Computed values

| crystal | symmetry | theory | result | expt. |
|---|---|---|---|---|
| lithium orthomolybdate | P-1 | GGA-PBEsol | ΔHf -2.17 eV/atom | Li2MoO4 (R-3): formation enthalpy -1520 kJ/mol (298.15 K, National Bureau of Standards evaluation of thermochemical measurements) |
| Fe3RuV2O12 | Cc | r2SCAN+U | maximum local magnetic moment 3.92 Bohr magnetons; magnetisation μ0M 0.13 T | - |
| L10 iron palladium | - | r²SCAN | magnetization M 1.75 Bohr magnetons per atom | FePd (alloy, Fm-3m): saturation moment per atom 1.685 μB (magnetic induction) |
| MnPdF6 | I4/m | r2SCAN+U | theoretical density 3.98 g/cc; ΔE vs. competing phases 24 meV atom⁻¹ | - |